Computed values

## CaZn₂O₃ [R3], at a pressure of 5 GPa
PBEsol results
mean atomic volume: 12.8 Å³ per atom

## Mn₂Si₅ [P4/mmm]
PBE results
mean atomic volume: 13.6 Å³ per atom

## Sn₂GeSiO₈ [P2/m], -1% biaxial strain parallel to (001)
r2SCAN+D3(BJ) results
mean atomic volume: 10.1 Å³ per atom

## α-quartz SiO₂ [P3₂21], +0.5% biaxial strain parallel to (0001)
non-SCC DFTB (tight binding) results
mean atomic volume: 12.4 Å³ per atom
expt.: unstrained SiO2 (P3121): volume 12.58 Å³/atom (diffraction)

## HfTiO₄ [Pmmm], uniaxial [010] strain of +0.75%
PET-OMat-S (machine-learned potential) results
mean atomic volume: 11.8 Å³ per atom

## fcc Ag
PET-OMAD-S (machine-learned potential) results
mean atomic volume: 16.6 Å³ per atom
expt.: volume 17.05 Å³/atom (293 K, diffraction)

## ReRu2Si [Fm-3m]
r²SCAN results
remark: doubtful
mean atomic volume: 13.9 Å³ per atom

## In₃GaP₃As [R3m], +2% biaxial strain parallel to (0001)
PBEsol results
mean atomic volume: 25.4 Å³ per atom

## rock-salt MgSe
r²SCAN results
mean atomic volume: 20.4 Å³ per atom

## PdNiAg₂ [Pmmm], +0.8% biaxial strain parallel to (010)
RPBE results
mean atomic volume: 16.1 Å³ per atom

## SrAl₆HfO₁₂ [C2], +1.5% biaxial strain parallel to (001)
SevenNet-l3i5+D3(BJ) (machine-learned potential) results
mean atomic volume: 12.2 Å³ per atom

## WMo₃S₄Se₄ [P3m1], uniaxial [11-20] strain of -3%
PET-MAD-S 1.6+D3(BJ) (machine-learned potential) results
mean atomic volume: 18.8 Å³ per atom